{"compound": "cubic ordered SrHf0.5Ti0.5O3", "space_group": "Fm-3m, #225", "method": "DFT-PBEsol", "a-axis lattice constant [Å]": 7.994, "density [g/cm3]": 6.471, "mean nearest-neighbour (NN) spacing [Å]": 2.133, "shortest Sr–neighbor distance in the first coordination shell [Å]": 2.827, "distance from Sr to its farthest first-shell neighbor [Å]": 2.827}
{"compound": "trigonal Co-Ni-Cu compound Co2NiCu2", "space_group": "P3m1, #156", "method": "DFT-PBEsol", "a-axis lattice constant [Å]": 2.473, "unit-cell edge length c [Å]": 20.30, "density [g/cm3]": 9.384, "mean nearest-neighbour (NN) spacing [Å]": 2.441, "shortest Ni–neighbor distance in the first coordination shell [Å]": 2.417, "distance from Ni to its farthest first-shell neighbor [Å]": 2.473}
{"compound": "cubic strontium iron osmium oxide (Sr2FeOsO6)", "space_group": "Fm-3m, #225", "system": "+3% biaxial strain in the (111) plane", "method": "DFT-PBE", "a-axis lattice constant [Å]": 8.044, "density [g/cm3]": 6.612, "mean nearest-neighbour (NN) spacing [Å]": 2.140, "shortest Sr–neighbor distance in the first coordination shell [Å]": 2.780, "distance from Sr to its farthest first-shell neighbor [Å]": 2.892}
{"compound": "orthorhombic hafnium tin oxide (HfSn3O8)", "space_group": "Pmmm, #47", "system": "at 6 GPa", "method": "DFT-PBEsol", "a-axis lattice constant [Å]": 3.520, "cell parameter along the b axis [Å]": 5.028, "unit-cell edge length c [Å]": 7.182, "density [g/cm3]": 8.656, "mean nearest-neighbour (NN) spacing [Å]": 2.166, "shortest O–neighbor distance in the first coordination shell [Å]": 2.165}
{"compound": "trigonal lithium aluminum disulfide", "space_group": "P3m1, #156", "system": "-3% biaxial strain in the (0001) plane", "method": "DFT-PBEsol", "a-axis lattice constant [Å]": 3.641, "unit-cell edge length c [Å]": 6.537, "density [g/cm3]": 2.169, "mean nearest-neighbour (NN) spacing [Å]": 2.210, "shortest S–neighbor distance in the first coordination shell [Å]": 2.120, "distance from S to its farthest first-shell neighbor [Å]": 2.565}
{"compound": "Ru2Rh", "space_group": "Cmcm", "system": "-0.8% uniaxial strain along [100]", "method": "DFT-r2SCAN", "a-axis lattice constant [Å]": 2.684, "cell parameter along the b axis [Å]": 14.11, "unit-cell edge length c [Å]": 4.293, "density [g/cm3]": 12.46, "mean nearest-neighbour (NN) spacing [Å]": 2.643, "shortest Rh–neighbor distance in the first coordination shell [Å]": 2.643}
{"compound": "Ti2N2O", "space_group": "Cmc21", "method": "DFT-PBEsol", "a-axis lattice constant [Å]": 10.01, "cell parameter along the b axis [Å]": 5.981, "unit-cell edge length c [Å]": 5.423, "density [g/cm3]": 2.859, "mean nearest-neighbour (NN) spacing [Å]": 1.841}
{"compound": "trigonal titanium molybdenum chromium nitride (TiMo4Cr3N8)", "space_group": "P3m1, #156", "system": "at 6 GPa", "method": "DFT-r2SCAN", "a-axis lattice constant [Å]": 2.790, "unit-cell edge length c [Å]": 21.68, "density [g/cm3]": 7.951, "mean nearest-neighbour (NN) spacing [Å]": 2.082, "shortest N–neighbor distance in the first coordination shell [Å]": 2.018, "distance from N to its farthest first-shell neighbor [Å]": 2.199}
{"compound": "monoclinic titanium niobium tantalum carbide (Ti2NbTa2C5)", "space_group": "C2/m, #12", "system": "+0.75% biaxial strain in the (100) plane", "method": "DFT-PBE", "a-axis lattice constant [Å]": 10.36, "cell parameter along the b axis [Å]": 3.158, "unit-cell edge length c [Å]": 7.723, "density [g/cm3]": 9.247, "mean nearest-neighbour (NN) spacing [Å]": 2.184, "shortest C–neighbor distance in the first coordination shell [Å]": 2.165}
{"compound": "triclinic lithium copper iron fluoride (Li4Cu3FeF12)", "space_group": "P-1, #2", "method": "PBE+U", "a-axis lattice constant [Å]": 5.237, "cell parameter along the b axis [Å]": 5.242, "unit-cell edge length c [Å]": 7.979}
{"compound": "TaZrSi2", "space_group": "R-3m", "system": "-1% biaxial strain in the (0001) plane", "method": "DFT-PBEsol", "a-axis lattice constant [Å]": 3.654, "unit-cell edge length c [Å]": 18.31, "density [g/cm3]": 7.727, "mean nearest-neighbour (NN) spacing [Å]": 2.581, "shortest Zr–neighbor distance in the first coordination shell [Å]": 2.650, "distance from Zr to its farthest first-shell neighbor [Å]": 2.650}
{"compound": "orthorhombic indium gallium aluminum antimonide (InGaAlSb3)", "space_group": "Imm2, #44", "method": "DFT-PBEsol", "a-axis lattice constant [Å]": 4.424, "cell parameter along the b axis [Å]": 4.431, "unit-cell edge length c [Å]": 18.84, "density [g/cm3]": 5.188, "mean nearest-neighbour (NN) spacing [Å]": 2.692}
{"compound": "tetragonal zircon bismuth vanadate", "space_group": "I4_1/amd, #141", "system": "-2.4% biaxial strain in the (001) plane", "experiment": "unstrained BiVO4 (I41/amd): a = 7.305, c = 6.463 Å (300 K, synchrotron powder XRD); unstrained BiVO4 (dreyerite, I41/amd): density = 6.25 g/cm³ (X-ray)", "method": "DFT-PBE", "a-axis lattice constant [Å]": 7.216, "unit-cell edge length c [Å]": 6.586, "density [g/cm3]": 6.273, "mean nearest-neighbour (NN) spacing [Å]": 1.828, "shortest Bi–neighbor distance in the first coordination shell [Å]": 2.350, "distance from Bi to its farthest first-shell neighbor [Å]": 2.553}
{"compound": "hexagonal MoSSe", "space_group": "P-6m2, #187", "method": "PBE+D3(BJ)", "a-axis lattice constant [Å]": 3.209, "unit-cell edge length c [Å]": 12.38, "density [g/cm3]": 6.223, "mean nearest-neighbour (NN) spacing [Å]": 2.463, "shortest S–neighbor distance in the first coordination shell [Å]": 2.414, "distance from S to its farthest first-shell neighbor [Å]": 2.414}
{"compound": "tetragonal rubidium nickel fluoride (Rb3Ni2F7)", "space_group": "I4/mmm, #139", "method": "PBE+U", "a-axis lattice constant [Å]": 4.139, "unit-cell edge length c [Å]": 22.14}
{"compound": "monoclinic zinc metavanadate", "space_group": "C2, #5", "system": "at 5 GPa", "experiment": "ZnV2O6 (C2) at ambient pressure: density = 4350 kg/m³", "method": "DFT-PBEsol", "a-axis lattice constant [Å]": 9.128, "cell parameter along the b axis [Å]": 3.476, "unit-cell edge length c [Å]": 6.420, "density [g/cm3]": 4.680, "mean nearest-neighbour (NN) spacing [Å]": 1.738, "shortest Zn–neighbor distance in the first coordination shell [Å]": 1.935}